DFT results

GeSc (Cmcm), under +3% shear between [001] and [100] / PET-OMAD-S (machine-learned potential) / lowest zone-center optical phonon frequency (negative if imaginary): 106.5 cm⁻¹
Kr (Pm-3n) / HSE06+D3 / density: 2.406 g/cm3 / average nearest-neighbor distance: 3.981 Å / length of lattice vector a: 7.735 Å / mean distance between the Kr site and its first-shell neighbors: 4.456 Å [experiment: Kr (solid, Fm-3m): density 3.09 g/cm³ (solidified gas)]
PdPtTi<sub>6</sub> (Pm-3), under biaxial strain of +1.5% in the (110) plane / EAM (force field) (remark: without LO-TO splitting) / highest Γ-point phonon frequency: 411 cm⁻¹
CuPt (P4/mmm) / GGA-PBEsol / lowest zone-center optical phonon frequency (negative if imaginary): 168.9 cm⁻¹
CuNiPb<sub>2</sub> (P-3m1) / PBEsol+DMFT / calculated bandgap energy: 0.00 eV
Hg2SSe (Pmc21) / GGA-PBEsol / bulk modulus B: 55 GPa
CdNi<sub>6</sub>Ta (P4/mmm), lattice fixed to that of TaNi<sub>6</sub>In / r2SCAN meta-GGA (remark: without LO-TO splitting) / highest Γ-point phonon frequency: 256 cm⁻¹
GeO<sub>4</sub>Zr (I-4m2) / PET-OMat-S+D3(BJ) (machine-learned potential) / bulk modulus B: 174 GPa [experiment: GeO4Zr (I41/a): bulk modulus 238 GPa (high-pressure angle-dispersive powder X-ray diffraction)]
AlGa<sub>4</sub>InSb<sub>6</sub> (P3m1) / PET-MAD-S 1.6 (machine-learned potential) / elastic tensor component C<sub>44</sub>: 21.89 GPa / ν<sub>H</sub>: 0.259 / empirically estimated Vickers hardness: 4.157 GPa / aggregate compressional wave velocity V<sub>P</sub>: 3.991 km s⁻¹ / polycrystalline shear wave velocity: 2.277 km s⁻¹ / Debye temperature derived from elastic moduli: 242.4 K
AuHf<sub>4</sub>Ir (P4/mmm), +1% [001] uniaxial strain / TPSS / calculated bandgap energy: 0.00 eV
CoGeIrMn (F-43m), at p = 9 GPa / PBEsol+SOC / net magnetization: 1.24 μB/atom
AgBaPSe<sub>3</sub> (P2<sub>1</sub>/m) / r2SCAN meta-GGA / cell volume per atom: 25.3 A^3/atom
FeMnPt<sub>4</sub>Ti<sub>2</sub> (Cmmm) / DFT-LDA (remark: doubtful: it includes the strain energy of another functional's geometry) / alloy formation enthalpy from the I4/mmm parent compounds TiFePt<sub>2</sub> and TiMnPt<sub>2</sub>: 0.269 meV/atom
NbMoS3Se (P3m1) / rVV10 / density of states N(E) averaged over approximately E<sub>F</sub> ± 0.2 eV: 0.526 states/eV per atom / modulus of rigidity (Hill average): 27.08 GPa / polycrystalline Young's modulus (Hill): 69.58 GPa / elastic tensor component C<sub>11</sub>: 172.8 GPa / elastic tensor component C<sub>12</sub>: 54.31 GPa / elastic tensor component C<sub>13</sub>: 12.80 GPa
NiTi<sub>2</sub> (I4/mmm) / AM05 / cell volume per atom: 14.1 A^3/atom [experiment: NiTi2 (Fd-3m): volume 14.94 Å³/atom (diffraction)]
Al<sub>5</sub>As<sub>2</sub>Sb<sub>3</sub> (Cm), under biaxial strain of +1.5% in the (001) plane / GGA-PBEsol / calculated lowest direct bandgap: 1.180 eV
CGeSi (P3m1), -3% [0001] uniaxial strain, lateral dimensions fixed / r2SCAN+SOC / density of states N(E) averaged over approximately E<sub>F</sub> ± 0.2 eV: 0.165 states/eV per atom / strain energy: 13.60 meV/atom / uniaxial normal stress (compression negative): -10.38 GPa
AlCOSc (P6<sub>3</sub>mc), +1.6% [1-100] uniaxial strain, lateral dimensions fixed / mTASK / calculated lowest direct bandgap: 3.336 eV
Ga<sub>3</sub>InS<sub>2</sub>SeTe (Cm) / r2SCAN+D3(BJ) / average electron effective mass: 0.19 m_0
Cd<sub>5</sub>MgS<sub>6</sub> (Cm), under biaxial strain of -2.4% in the (010) plane / GGA-PBEsol / lowest zone-center optical phonon frequency (negative if imaginary): 39.36 cm⁻¹
FK<sub>2</sub>O<sub>3</sub>Sb (I4mm) / HLE16 / hole effective mass (harmonic mean over directions): 1.658 m_0
Ag<sub>2</sub>LiNbS<sub>4</sub> (P-42m) / GGA-PBEsol / elastic tensor component C<sub>44</sub>: 4.77 GPa / highest zone-center phonon frequency of the computed cell: 439.3 cm⁻¹ / ν<sub>H</sub>: 0.279 / aggregate compressional wave velocity V<sub>P</sub>: 3.174 km s⁻¹ / polycrystalline shear wave velocity: 1.757 km s⁻¹ / Debye temperature derived from elastic moduli: 196.0 K
AuSn2 (Pnnm), +1.5% biaxial strain in the (010) plane / r2SCAN meta-GGA / density of states N(E) averaged over approximately E<sub>F</sub> ± 0.2 eV: 0.420 states/eV per atom / mean in-plane normal stress in the tension-positive convention: 0.866 GPa
AuSbTe (C2/c) / B3PW91 / calculated bandgap energy: 0.98 eV